First-principles data

Crystal; Symmetry; System; Method; Remark; Result; measured
Mg2Mn4Se4TeS; Cm; -; PBEsol; -; "theoretical density 4.045 g/cm3; mean NN distance 2.491 angstrom; unit cell dimension a 7.201 angstrom; cell parameter along the b axis 12.45 angstrom; unit cell dimension c 7.198 angstrom; conventional unit cell angle β 108.9 °"; -
scotlandite (lead sulfite); -; -; r²SCAN; -; harmonic mean of the directional hole effective masses 2.486 m0; -
cubic Laves phase HfW2; -; -; PBEsol; -; average volume per atom 17.9 A^3/atom; volume = 18.23 Å³/atom (diffraction)
yttrium silver selenide (YAgSe2); R-3m; on the lattice of ScAgSe2; PBEsol; -; computed smallest valence-to-conduction band gap at the same k-point 1.524 eV; -
Pd3Ni2AgIn2; R3m; -; SevenNet-0 (machine-learned potential); -; E_form -0.19 eV/atom; -
lead zirconate; P21/m; -1.2% uniaxial strain along [010]; r²SCAN; doubtful; harmonic mean of the directional hole effective masses 1.756 m0; -
K2PbSnGeS4; Cm; -; r²SCAN; -; m_e* 0.43 m0; -
iron palladium boride (Fe2PdB2); P4/mbm; -; PBEsol; -; "shear modulus (VRH average) 93.10 GPa; modulus of elasticity (Hill average) 247.7 GPa; elastic tensor component C11 365.7 GPa; elastic tensor component C12 206.3 GPa; elastic tensor component C13 191.2 GPa; elastic tensor component C33 297.7 GPa"; -
SnH3Br; Pmn21; -; rev-vdW-DF2; -; average volume per atom 19.3 A^3/atom; -
Ni3O8; R-3; -; HLE17; -; net magnetic moment μ 0.36 μ_B/atom; -
TiMoSi2C4; P3m1; -; mBEEF; -; electronic density of states near the Fermi level (within about 0.2 eV) 0.208 states/eV per atom; -
yttrium chromium aluminum oxide (YCr2AlO6); R3; R3 order with 12% unlike pairs; PBEsol; not the ground state; average volume per atom 10.2 A^3/atom; -
CSi7; R-3m; -; r²SCAN; -; electronic density of states near the Fermi level (within about 0.4 eV) 0.084 states/eV per atom; -
V4O9; Pnma; +1.5% uniaxial strain along [010], other dimensions held; r²SCAN; doubtful: the average over energy may be far from the value at the Fermi level itself, and can even change the other way; electronic density of states near the Fermi level (within about 0.4 eV) 0.176 states/eV per atom; -
KSeO4; P-1; -; r²SCAN; -; computed smallest valence-to-conduction band gap at the same k-point 4.050 eV; -
Fe-Ir compound Fe3Ir8; C2/m; +3.38% shear strain between [001] and [010]; PBEsol; -; "electronic density of states near the Fermi level (within about 0.4 eV) 1.055 states/eV per atom; spin polarization near the Fermi level 0.98 %; maximum site-projected spin moment 2.356 Bohr magnetons; ΔE vs. the undeformed cell 10.37 meV/atom; shear stress 7.458 GPa"; -
Mg6SeS2Te3; P31m; -0.5% biaxial strain in the (0001) plane; TASK; doubtful; harmonic mean of the directional hole effective masses 0.576 m0; -
Pb3STeSe; C2/m; +1.2% biaxial strain in the (100) plane; r2SCANh; -; average volume per atom 30.4 A^3/atom; -
Ti-Mo-Co compound Ti3MoCo2; P-3m1; -; r²SCAN; -; net magnetic moment μ 0.08 μ_B/atom; -
magnesium cadmium oxide (Mg3CdO4); Cmmm; -; PET-OMat-S (machine-learned potential); -; Debye characteristic temperature from elastic data 627.5 K; -
C6H6BFO2; P21/c; +2% biaxial strain in the (010) plane; HSE06+D3; -; m_e* 2.87 m0; -
Sc4RuCo; I422; -; AM05; -; electronic density of states near the Fermi level (within about 0.2 eV) 1.066 states/eV per atom; -
Y-Ni-Zn compound Y2Ni2Zn; Immm; -; r2SCAN+rVV10; -; average volume per atom 18.0 A^3/atom; -
Cu2ZnGeS2Te2; C2; -1.2% biaxial strain in the (001) plane; HSEsol+SOC; -; computed band gap E_g 0.96 eV; -
Zr-Nb-Ga compound Zr4NbGa3; I4/mmm; -; PBEsol; -; average volume per atom 18.6 A^3/atom; -
CuP2VS6; P2/c; -; rev-vdW-DF2; not the ground state; computed band gap E_g 0.00 eV; -
Ag4ScGaB2S8; C2; -; MACE-MPA-0 (machine-learned potential); -; average volume per atom 19.9 A^3/atom; -
cadmium zinc oxide (CdZnO2); P3m1; +1% uniaxial strain along [1-100]; PBEsol; -; computed band gap E_g 0.00 eV; -
V2W2S7Te; P3m1; on the lattice of Nb2W2S7Te; LDA; -; "electronic density of states near the Fermi level (within about 0.4 eV) 0.394 states/eV per atom; spin polarization near the Fermi level -6.75 %; maximum site-projected spin moment 0.427 Bohr magnetons"; -
BaSrY2O5; P-1; +0.75% biaxial strain in the (001) plane; r²SCAN; -; "longest Y bond length in the first coordination shell 2.451 angstrom; out-of-plane strain ε_⊥ for the (001) orientation -0.730 %"; -
Mn-Co compound MnCo7; P-6m2; -; r²SCAN; doubtful; "elastic tensor component C11 148.7 GPa; elastic tensor component C12 337.5 GPa; elastic tensor component C13 105.8 GPa; elastic tensor component C33 350.3 GPa; elastic tensor component C44 45.89 GPa"; -
cobalt nickel selenide (CoNi2Se4); C2/m; +0.5% biaxial strain in the (010) plane; TM; -; electronic density of states near the Fermi level (within about 0.2 eV) 0.610 states/eV per atom; -